Simulation summary

When ordered Mg0.5Zn0.5O [Pmmn] (+1% biaxial strain in the (010) plane) is calculated with HSE06@PBE, the computed lowest direct band-gap energy E_dir is 4.686 eV. As measured, Mg0.5Zn0.5O (alloy, P63mc) has a band gap of 4.5 eV (film). When SrC2N2Te2 [C2/c] is calculated with HSE06@PBE, the computed lowest direct band-gap energy E_dir is 3.178 eV. When a two-dimensional structure of MoSe2 is calculated with PBE, the computed lowest direct band-gap energy E_dir is 1.450 eV. We ran LDA+U on LaYCr2O6 [R3] (at 5 GPa) and found that its orientationally averaged effective hole mass (harmonic average) is 3.237 m_0 and its largest atomic spin magnetic moment is 2.805 μB. We ran LDA on RuWO5 [Amm2] (+1.5% biaxial strain in the (100) plane, other dimensions held) (remark: doubtful: it includes the strain energy of another functional's geometry) and found that its elastic strain energy is 16.55 meV/atom. We ran SevenNet-0 (machine-learned potential) on PbTi2NbO6 [R32] and found that its minimum optical phonon frequency ω_min at the Γ point (imaginary modes negative) is -237.2 cm^-1. We ran PBEsol on Li4BN2Cl [P4/mmm] and found that its Hill-averaged shear modulus G_H is 9.53 GPa, its VRH-averaged elastic modulus E is 23.15 GPa, its second-order elastic constant C11 is 72.23 GPa, its second-order elastic constant C12 is 36.20 GPa and its second-order elastic constant C13 is -0.33 GPa. We ran LDA on Cd3Ga2SnO8 [Cm] (+2.4% biaxial strain in the (001) plane) and found that its CBM effective mass is 0.15 m_0. When Ni4AlAs3 [P-3m1] (P-3m1 order with 25% unlike pairs) is calculated with PBE, the mean density of states in a window of roughly ±0.4 eV centred on E_F is 0.519 states/eV per atom. We ran LDA on sillimanite (Al2SiO5) [Pnma] and found that its orientationally averaged effective hole mass (harmonic average) is 2.422 m_0. We ran HSE06 on Sc2Ge2Se5 [P-3m1] and found that its computed lowest direct band-gap energy E_dir is 1.192 eV. We ran PBE on ZrCoAs [F-43m] (remark: without LO-TO splitting) and found that its top zone-centre optical mode is 245 cm^-1. When CsYO2 [P6_3/mmc] (at 3 GPa) is calculated with PBEsol, the a-axis length is 3.469 angstrom, the c-axis lattice parameter is 13.31 angstrom, the crystallographic density D_x is 6.077 g/cm^3, the mean nearest-neighbour distance is 2.465 angstrom, the minimum first-shell distance around Cs is 2.985 angstrom and the longest Cs bond length in the first coordination shell is 2.985 angstrom. We ran PET-MAD-S 1.6+D3(BJ) (machine-learned potential) on Cs2TaNbO6 [Pmm2] and found that its average volume per atom is 17.8 Å^3/atom. When SrPbTi2O6 [P4/mmm] is calculated with PBE (remark: doubtful), the CBM effective mass is 0.65 m_0. We ran PBE on CsLaNb2O7 [P4/mmm] and found that its ΔH_f is -2.88 eV per atom.